{"compound": "geikielite (MgTiO3)", "space_group": "R-3", "system": "on the r2SCAN structure", "measured": "band gap 3.7 eV (298 K)", "method": "r2SCAN with independent particles and HSE06's gap, where absorption reaches 1 per μm", "calculated optical band gap [eV]": 5.36}
{"compound": "alpha-AgGaO2", "space_group": "R-3m", "measured": "AgGaO2 (β, cristobalite structure, Pna21): band gap 2.18 eV", "method": "HSE06+D3", "calculated minimum direct band gap [eV]": 3.59}
{"compound": "δ-Er2S3", "space_group": "P21/m", "method": "rev-vdW-DF2", "enthalpy of formation [eV atom⁻¹]": -2.2}
{"compound": "fluorite CaF2", "measured": "electronic permittivity 2.06 (fluorite, above 10^12 Hz)", "method": "r2SCAN", "electronic part of the relative permittivity (εel)": 2.19}
{"compound": "brucite Mg(OH)2", "space_group": "P-3m1", "measured": "volume 8.15 Å³/atom (diffraction)", "method": "BEEF-vdW", "V/N [Å³ per atom]": 9}
{"compound": "LaCoGe3", "space_group": "I4mm, #107", "measured": "volume 18.67 Å³/atom (diffraction)", "method": "PBEsol", "V/N [Å³ per atom]": 18}
{"compound": "orthorhombic PdSe2", "space_group": "Pbca, #61", "system": "structure from r2SCAN relaxation", "measured": "band gap 0.49 eV (layered pentagonal, 300 K, photoconductor spectral response)", "method": "CAM-B3LYP", "calculated band gap [eV]": 3.6}
{"compound": "skutterudite CoAs3", "method": "rVV10", "C33 [GPa]": 222, "C44 [GPa]": 70.9, "C66 [GPa]": 70.9}
{"compound": "TiBr4", "space_group": "Pa-3, #205", "method": "r2SCANh", "calculated minimum direct band gap [eV]": 3.82}
{"compound": "Na2In2GeSe6", "space_group": "Cc", "method": "HSE06+D3", "enthalpy of formation [eV atom⁻¹]": -0.8}
{"compound": "orthorhombic ZnSb", "measured": "a = 6.205, b = 7.746, c = 8.103 Å (orthorhombic ZnSb, 300 K, powder XRD, on the paper's own axes)", "method": "SCAN", "unit-cell parameter a [Å]": 6.158, "cell parameter along the b axis [Å]": 7.679, "cell parameter along the c axis [Å]": 8.090}
{"compound": "Cu2Sb", "space_group": "P4/nmm, #129", "measured": "formation enthalpy -2.75 kcal/mol", "method": "BEEF-vdW", "enthalpy of formation [eV atom⁻¹]": 0.0}